Sn₃Ge₃SeS₃Te₂ in P1, triclinic, P1-ordered, unlike-pair fraction 50%; PET-OMAD-S (machine-learned potential); elastic-constant Debye temperature TD: 208.1 K
KYNiCl₆ (potassium yttrium nickel chloride) in P312, trigonal; DFT-LDA (remark: doubtful: it includes the strain energy of another functional's geometry); ΔHf: -1.82 eV atom⁻¹
ScTi₂CrO₆ (scandium titanium chromium oxide) in R3, rhombohedral; SevenNet-0 (machine-learned potential); frequency of the lowest Γ-point optical mode (negative values denote imaginary frequencies): -42.76 1/cm
Sc₃Sb₂Te in P6₃/mmc, hexagonal, uniaxial [11̄00] strain of +2%; r²SCAN; mean atomic volume: 25.9 A^3/atom
CGa₄Cl₆O in R3m, rhombohedral, under 1 GPa; r²SCAN+D3(BJ); mean atomic volume: 23.9 A^3/atom
TaTi₂C (tantalum titanium carbide) in Cmmm, orthorhombic; PET-OMat-S (machine-learned potential) (remark: without LO-TO splitting); highest optical phonon frequency at Γ: 670 1/cm
Mg2Mn2S3Se in Cm, +3% uniaxial strain along [001]; HSE; maximum site-projected spin moment: 4.479 μB; elastic strain energy: 4.380 meV/atom; uniaxial stress (tension positive): 2.014 GPa
ScGeBiTe4, sheet, +1.5% biaxial strain in its plane; r²SCAN; average electron effective mass: 0.51 mₑ
Al2GeSe in I-42d; DFT-LDA; hole conductivity effective mass (directional harmonic mean): 0.520 mₑ
HfTiSnS₆ (hafnium titanium tin sulfide) in R3̄, rhombohedral, R3̄-ordered, unlike-pair fraction 100%; MACE-MPA-0+D3(BJ) (machine-learned potential) (remark: doubtful: it relaxed to a cell whose proportions differ from the given one's by over 8%); ΔHf: -1.17 eV atom⁻¹
Ti-Mo-Al compound Ti₃Mo₂Al in P4/mmm, tetragonal; MGGAC; DOS near EF (about ±0.2 eV): 0.937 states/eV per atom
TlYbS₂ (thallium ytterbium sulfide) in P6₃/mmc, hexagonal; r²SCAN; bulk modulus: 53 GPa
wolframite indium niobate, uniaxial [100] strain of -0.8%; HSE; calculated lowest direct band-gap energy E_dir: 4.942 eV
Ni-Al compound NiAl₂ in Fm3̄m, cubic, in the PdAl₂ lattice; DFT-LDA; bulk modulus: 66 GPa
RbNa₂VO₄ (rubidium sodium vanadium oxide) in I4̄2m, tetragonal, in the KNa₂VO₄ lattice; HSE; average nearest-neighbor distance: 1.994 angstrom; average of the 8 shortest interatomic distances from the Rb site: 2.958 angstrom
Rb₂ZnCl₂Br₂ in I4/mmm, tetragonal; DFT-LDA (remark: without LO-TO splitting); highest optical phonon frequency at Γ: 236 1/cm
A15 V₃Ge, uniaxial [110] strain of +0.5%; GGA-PBEsol; DOS near EF (about ±0.2 eV): 1.545 states/eV per atom; elastic strain energy: -0.087 meV/atom; uniaxial stress (tension positive): 0.319 GPa
ordered Hf₀.₈Zr₀.₂S₂ in P3̄m1, trigonal; HSE (remark: doubtful: it includes the strain energy of another functional's geometry); ΔHf: -1.73 eV atom⁻¹
BeHgCuS₃ (beryllium mercury copper sulfide) in Imm2, orthorhombic; r²SCAN; mean atomic volume: 18.7 A^3/atom
HfSc₂PdCu₂Zn₃ in Amm2, orthorhombic, (001) in-plane biaxial strain of -1.5%; PET-OMat-S (machine-learned potential); elastic strain energy: 3.429 meV/atom; average in-plane stress (tensile positive): -2.231 GPa
ordered Sn₀.₇₅Ge₀.₂₅Se in R3m, rhombohedral, uniaxial [0001] strain of +0.5%; DFT-LDA (remark: doubtful: the gap is so narrow that the bands may be crossed or inverted); calculated energy gap: 0.11 eV
zirconium germanate (ZrGeO₄) in I4₁/amd, tetragonal, in the UGeO₄ lattice; GGA-PBEsol; average nearest-neighbor distance: 1.888 angstrom; average of the 8 shortest interatomic distances from the Zr site: 2.310 angstrom
Ca-Mg-Co compound CaMgCo₄ in F4̄3m, cubic; GGA-PBEsol; mean atomic volume: 13.9 A^3/atom
Na₂MnF₄ (sodium manganese fluoride) in Fmmm, orthorhombic; mBJ; magnetic moment: 0.00 μB per atom
ScAl₂BP₄ in Imm2, orthorhombic; MACE-MPA-0 (machine-learned potential); ΔHf: -0.29 eV atom⁻¹
K₂SrCd₂Te₄ (potassium strontium cadmium telluride) in C2/m, monoclinic; mBEEF (remark: doubtful); average electron effective mass: 0.31 mₑ
C8H16N2O8S2 in P-1, at 4 GPa; r²SCAN+D3(BJ); mean atomic volume: 7.8 A^3/atom [experimental value: C8H16N2O8S2 (P-1) at ambient pressure: volume = 9.32 Å³/atom (295 K, diffraction)]
Mn-Ni compound MnNi₆ in R3̄m, rhombohedral; MACE-MPA-0 (machine-learned potential); elastic stiffness constant C44: 73.61 GPa; VRH Poisson's ratio: 0.302; polycrystalline longitudinal elastic wave velocity vl: 5.789 km/s; transverse sound velocity vt of the polycrystalline aggregate: 3.083 km/s; elastic-constant Debye temperature TD: 460.4 K
TiIrSi in Pnma; PET-MAD-S 1.6 (machine-learned potential); ΔHf: -1.10 eV atom⁻¹
Ga₂AlAs₃ (gallium aluminum arsenide) in I4̄m2, tetragonal, (001) in-plane biaxial strain of +1.2%; PET-OMat-S (machine-learned potential) (remark: without LO-TO splitting); highest optical phonon frequency at Γ: 357 1/cm
C₅H₈BrIN₂OS in P1̄, triclinic; DFT-LDA; calculated energy gap: 2.21 eV
ordered Mo₀.₅W₀.₅C in P6̄m2, hexagonal, in the NbMoC₂ lattice; DFT-LDA; DOS near EF (about ±0.2 eV): 0.202 states/eV per atom; ⟨vF⟩: 5.022 10⁵ m/s